Calculated properties

We ran rev-vdW-DF2 on Nb substituting for W (site 1 of 5) in W$_{5}$GeSi$_{9}$ (I4mm) (20% Nb) and found that its mean density of states in a window of roughly ±0.4 eV centred on E$_{F}$ is 0.194 states/eV per atom. When a neutral O vacancy defect in N-phase NbNaO$_{3}$ (40-atom cell) is calculated with HSE06 hybrid DFT (remark: doubtful), the total spin magnetic moment of the cell is 2 μB. We ran DFT (PBEsol) on InPdSr(0 0 1) (Pnma) (16.9 Å film) and found that its computed energy gap is 0.0 eV. We ran r²SCAN+SOC on a neutral Mo-on-Ta antisite defect in Mo$_{2}$TaTi (P4/mmm) (32-atom cell, from the pure elements) and found that its formation enthalpy is 0.0 eV. When Sr substituting for Ca (14-fold site) in Ga$_{2}$MgCa$_{5}$ (Fmmm) (1 in 20) is calculated with r²SCAN+SOC (remark: doubtful: it includes the strain energy of another functional's geometry), the ΔE$_{sub}$ is 0.2 eV. When HfIn$_{2}$O$_{5}$ (Cmcm) is calculated with r2SCAN meta-GGA, the atomic volume is 14 Å³/atom. We ran r²SCAN+SOC on Pt$_{3}$Ti$_{2}$(0 0 1) (Cmcm) (4.6 Å film) (remark: doubtful: it includes the strain energy of another functional's geometry) and found that its surface energy is 1.6 J/m^2. We ran DFT (PBEsol) on AlCsTe$_{2}$ (C2/c) and found that its K$_{0}$ is 12 GPa. We ran r²SCAN-L on Ta substituting for Nb in NiNbP2 (P63/mmc) (1 in 8) and found that its mean density of states in a window of roughly ±0.4 eV centred on E$_{F}$ is 0.417 states/eV per atom. When In substituting for Mg in Pd$_{9}$MoMg$_{2}$ (P4/mmm) (1 in 8) is calculated with r2SCAN meta-GGA, the length of lattice vector a is 3.908 Å, the unit-cell edge length c is 11.90 Å, the doped-site bond distance d$_{avg}$, averaged over the 12 nearest neighbours is 2.818 Å and the change in cell volume per atom is 0.450 %. We ran vdW-DF-cx on Ga substituting for In (14-fold site) in In$_{3}$MgCa$_{4}$ (R$\bar{3}$m) (1 in 12) and found that its mean density of states in a window of roughly ±0.4 eV centred on E$_{F}$ is 0.503 states/eV per atom. We ran PET-MAD-S 1.6 (machine-learned potential) on Li$_{2}$KAs(0 1 0) (Pmmn) (9.9 Å film) and found that its surface energy is 0.5 J/m^2. When AuV$_{2}$ (Fmmm) is calculated with PET-OMat-S (machine-learned potential), the Voigt–Reuss–Hill shear modulus is 43.11 GPa, the aggregate Young's modulus Y (VRH) is 119.1 GPa, the Poisson's ratio (Hill) is 0.382, the polycrystalline longitudinal elastic wave velocity v$_{l}$ is 4.503 km s⁻¹, the transverse sound velocity v$_{t}$ of the polycrystalline aggregate is 1.971 km s⁻¹ and the elastic Debye temperature θ$_{D}$ is 269.2 K. We ran rev-vdW-DF2 on a 2D sheet of MoWSe$_{2}$Te$_{2}$ (C2/m) (2 layers) and found that its EA is 3.7 eV. When TaSi$_{2}$C$_{3}$(1 1 0) (Cmc2$_{1}$) (4.9 Å film) is calculated with r2SCAN meta-GGA, the computed energy gap is 0.0 eV. We ran HSE06 hybrid DFT on PdCs$_{2}$H$_{2}$(0 0 1) (Pnnm) (8.1 Å film) and found that its film thickness t from the outermost nuclear positions is 5.496 Å and its shortest interatomic contact is 1.682 Å. When a 2D sheet of PtZrSe$_{4}$ (C2/m) (2 layers) is calculated with r²SCAN+D3(BJ), the ionization energy is 5.6 eV. When AgCeAs$_{2}$ (P4/nmm) is calculated with DFT (PBEsol), the atomic volume is 20 Å³/atom. Measurements on AgCeAs2 (P4/nmm) find a volume of 21.88 Å³/atom (diffraction). We ran optB88-vdW on a 2D sheet of ZrF$_{4}$ and found that its ionization energy is 9.9 eV. We ran rev-vdW-DF2 on 1T-PtS$_{2}$ and found that its computed maximum bandgap in the neighbourhood of the Fermi energy is 0.681 eV and its computed energy of the lowest unoccupied state relative to the highest occupied state is 0.681 eV. Measurements on it find a band gap of 0.95 eV (layer-type structure). When GaCu$_{2}$RuSc$_{4}$(10$\bar{1}$0) (R$\bar{3}$m) (5.3 Å film) is calculated with HSE06 hybrid DFT (remark: doubtful: it includes the strain energy of another functional's geometry), the surface energy is 1.7 J/m^2. We ran SOGGA on Al substituting for In in InCu$_{3}$ (C2/m) (1 in 8) (remark: doubtful: it includes the strain energy of another functional's geometry) and found that its ΔE$_{sub}$ is -0.7 eV. When Na$_{2}$CsF$_{3}$ (Immm) is calculated with DFT-LDA, the electron effective mass m* is 0.57 m_e. We ran MACE-MPA-0+D3(BJ) (machine-learned potential) on GaIn$_{2}$Hg$_{3}$Te$_{3}$I$_{3}$ (P31m) and found that its K$_{0}$ is 20 GPa. When Mo$_{6}$BaTe$_{8}$ (R$\bar{3}$) is calculated with HSE12s (remark: doubtful: the average over energy may be far from the value at the Fermi level itself, and can even change the other way), the mean density of states in a window of roughly ±0.4 eV centred on E$_{F}$ is 0.292 states/eV per atom. When NiPtCu$_{5}$W (I4mm) is calculated with EAM (force field) (remark: doubtful: it relaxed to a cell whose proportions differ from the given one's by over 8%), the Voigt–Reuss–Hill shear modulus is 31.54 GPa, the aggregate Young's modulus Y (VRH) is 85.90 GPa, the highest Gamma-point phonon wavenumber of the calculated cell is 271.9 cm-1, the ΔE$_{mix}$ vs. P4/mmm WPt$_{6}$Ni and P4/mmm WCu$_{6}$Ni is -54.91 meV per atom, the Poisson's ratio (Hill) is 0.362 and the polycrystalline longitudinal elastic wave velocity v$_{l}$ is 3.404 km s⁻¹. We ran HSE06 hybrid DFT on I substituting for S (site 3 of 3) in Cu$_{3}$SbS$_{4}$ (Pmn2$_{1}$) (1 in 16) and found that its mean density of states in a window of roughly ±0.4 eV centred on E$_{F}$ is 0.104 states/eV per atom. We ran r2SCAN meta-GGA on the (100) surface of Fe2PtNi (I4/mmm) (7.3 Å film) and found that its computed energy gap is 0.0 eV. When Cd substituting for Bi in a sheet of In$_{2}$Bi$_{2}$Sb$_{2}$Te$_{9}$ (1 in 4) is calculated with r2SCAN meta-GGA (remark: doubtful: it includes the strain energy of another functional's geometry), the ΔE$_{sub}$ is 0.2 eV. We ran SevenNet-0 (machine-learned potential) on Ni$_{4}$PdCo (P3m1) and found that its lowest optical phonon frequency at Γ (imaginary shown as negative) is 36.73 cm-1. When AlNi$_{2}$Mo(1 1 0) (P4/mmm) (7.6 Å film) is calculated with r2SCAN meta-GGA, the mean density of states in a window of roughly ±0.2 eV centred on E$_{F}$ is 0.767 states/eV per atom. When NaKGe$_{2}$As$_{2}$(11$\bar{2}$0) (P3m1) (3.8 Å film) is calculated with LAK (remark: doubtful: it includes the strain energy of another functional's geometry), the surface energy is 0.4 J/m^2.